Simulation summary

[SevenNet-0 (machine-learned potential)] tetragonal InCo₂Zn (P4/mmm) (remark: doubtful: it relaxed to a cell whose proportions differ from the given one's by over 8%): bulk modulus = 143 GPa
[PET-OMAD-S (machine-learned potential)] cubic GaFe₃N (Pm3̄m): bulk modulus = 249 GPa
[PET-MAD-S 1.6 (machine-learned potential)] trigonal KRb₂I₃ (P3̄m1): bulk modulus = 11 GPa
[HSE] cubic PdLaSb (F4̄3m): bulk modulus = 83 GPa
[GGA-PBEsol] trigonal InNaSiF₆ (P312): bulk modulus = 27 GPa
[AFQMC] zincblende MgS: bulk modulus = 62 GPa [measured: MgS (Fm-3m): bulk modulus = 78.9 GPa (powder, high-pressure equation of state)]
[PET-MAD-S 1.6 (machine-learned potential)] tetragonal Ag₃CuAu₄Sc₄ (I4mm): bulk modulus = 103 GPa
[PET-MAD-S 1.6 (machine-learned potential)] rhombohedral Al₃In₅Sb₈ (R3m): bulk modulus = 46 GPa
[PET-MAD-S 1.6 (machine-learned potential)] hexagonal Y₂CS (P6₃/mmc): bulk modulus = 100 GPa
[SevenNet-l3i5 (machine-learned potential)] Pd3InC (Pm-3m): bulk modulus = 163 GPa
[MACE-MPA-0 (machine-learned potential)] monoclinic In₂CrY₆N₃ (C2/m): bulk modulus = 77 GPa
[GGA-PBEsol] Hg7Se6Te (R3m): bulk modulus = 50 GPa